{"formula": "baddeleyite-type TaNO", "case": "+2% (001) biaxial strain", "xc": "r²SCAN+D3(BJ)-ATM", "average high-frequency dielectric constant": 7.890, "n_∞ (orientational average)": 2.809}
{"formula": "MgIn₂Se₃S", "sg": "P1, triclinic", "xc": "r²SCAN+D3(BJ)", "remark": "doubtful: it includes the strain energy of another functional's geometry", "alloy formation enthalpy from the I4̄ parent compounds MgIn₂Se₄ and MgIn₂S₄ [meV per atom]": 1.935}
{"formula": "dinickel silicide", "sg": "P6̄2m, hexagonal", "xc": "LDA", "remark": "doubtful: it includes the strain energy of another functional's geometry", "formation enthalpy [eV atom⁻¹]": -0.62, "expt.": "Ni2Si (Pnma): formation enthalpy = -141 kJ/mol, or -0.486 eV/atom (thermochemical value of Oelsen and Samson-Himmelstjerna)"}
{"formula": "K₂HgSnSe₄", "sg": "I4̄2m, tetragonal", "xc": "LDA (VWN)", "calculated direct gap E_g,dir [eV]": 1.385}
{"formula": "Mg₄SSeTe₂", "sg": "Amm2, orthorhombic", "xc": "HSE06", "formation enthalpy [eV atom⁻¹]": -1.23}
{"formula": "GaAlPSb", "sg": "Pmm2", "case": "+1% biaxial strain in the (010) plane", "xc": "MS0", "total energy per atom referenced to zero strain [meV per atom]": 3.278, "average in-plane stress (σ_xx + σ_yy)/2 (tensile > 0) [GPa]": 1.589}
{"formula": "HgZnSTe", "sg": "I2₁2₁2₁, orthorhombic", "case": "-0.75% [001] uniaxial strain", "xc": "PBEsol", "total energy per atom referenced to zero strain [meV per atom]": 0.153, "uniaxial normal stress (compression negative) [GPa]": -0.247}
{"formula": "LiBeP", "sg": "P6₃/mmc, hexagonal", "xc": "PBEsol", "remark": "without LO-TO splitting", "highest Γ-point phonon frequency [cm⁻¹]": 568}
{"formula": "sodium tellurate", "sg": "I4/mmm, tetragonal", "xc": "r²SCAN+D3(BJ)", "formation enthalpy [eV atom⁻¹]": -1.52, "expt.": "Na2TeO4 (phase not stated): formation enthalpy = -313 kcal/mol (298 K)"}
{"formula": "Pd5Ni", "sg": "P4/mmm", "xc": "r2SCAN", "calculated electronic band gap [eV]": 0.00}
{"formula": "K₃ScCl₆", "sg": "R3̄, rhombohedral", "case": "+2.4% [0001] uniaxial strain", "xc": "LDA", "cell volume per atom [Å³ per atom]": 28.0}
{"formula": "MnAlSn", "sg": "Pnma, orthorhombic", "case": "-1.6% (001) biaxial strain", "xc": "r2SCAN", "cell volume per atom [Å³ per atom]": 15.1}
{"formula": "BaFeRhP2", "sg": "I-4m2", "xc": "PBEsol", "remark": "without LO-TO splitting", "highest Γ-point phonon frequency [cm⁻¹]": 405}
{"formula": "Lu₃InS₆", "sg": "R3, rhombohedral", "case": "in the Y₃InS₆ lattice", "xc": "r2SCAN", "ε(0)": 18.9}
{"formula": "calcium ferrite-type strontium indate", "xc": "HSE06", "calculated direct gap E_g,dir [eV]": 3.551, "expt.": "band gap = 3.67 eV (orthorhombic, powder, diffuse reflectance)"}
{"formula": "Y₂ZrN₃", "sg": "P3̄m1, trigonal", "xc": "mBEEF", "formation enthalpy [eV atom⁻¹]": -1.92}
{"formula": "potassium metagallate", "sg": "P3̄m1, trigonal", "xc": "PBEsol+D3", "cell volume per atom [Å³ per atom]": 12.0, "expt.": "KGaO2 (Pbca): volume = 15.07 Å³/atom (diffraction)"}
{"formula": "Ba₂AuP", "sg": "R3m, rhombohedral", "xc": "MACE-MPA-0 (machine-learned potential)", "Debye temperature from elastic constants [K]": 125.3}
{"formula": "Sr₃Ta₂O₈", "sg": "R3̄m, rhombohedral", "case": "in the Ba₃Ta₂O₈ lattice", "xc": "HSEsol", "calculated direct gap E_g,dir [eV]": 5.191}
{"formula": "TiMoGeC₃", "sg": "P3m1, trigonal", "case": "-0.8% (0001) biaxial strain", "xc": "HISS", "total energy per atom referenced to zero strain [meV per atom]": 2.411, "average in-plane stress (σ_xx + σ_yy)/2 (tensile > 0) [GPa]": -3.867}
{"formula": "SrAgNiZn", "sg": "R3m, rhombohedral", "xc": "PBEsol", "elastic stiffness coefficient c13 [GPa]": 18.55, "elastic stiffness coefficient c33 [GPa]": 76.36, "elastic stiffness coefficient c44 [GPa]": 10.79, "Drude ħω_p (rms average over x, y and z) [eV]": 4.408, "ħω_p,ab [eV]": 5.060, "c-axis Drude plasma frequency [eV]": 2.662}
{"formula": "SrCaTiPtO6", "sg": "I-4", "xc": "HSE06", "cell volume per atom [Å³ per atom]": 11.6}
{"formula": "ScTiP₂", "sg": "P4/mmm, tetragonal", "xc": "PBEsol", "formation enthalpy [eV atom⁻¹]": -1.33}
{"formula": "LuWN₃", "sg": "P2₁/m, monoclinic", "xc": "PBEsol", "remark": "without LO-TO splitting", "highest Γ-point phonon frequency [cm⁻¹]": 940}